formula & case & theory & remark & highest-frequency Γ mode without LO–TO splitting [cm^-1] & observed \\
\hline
rock-salt lead(II) sulfide & (001) in-plane biaxial strain of +1.5%, no out-of-plane cell relaxation & PBE & without LO-TO splitting & 45 & unstrained PbS (Fm-3m): highest zone-centre phonon = 65.04 cm⁻¹ (300 K, zone-centre TO phonon) \\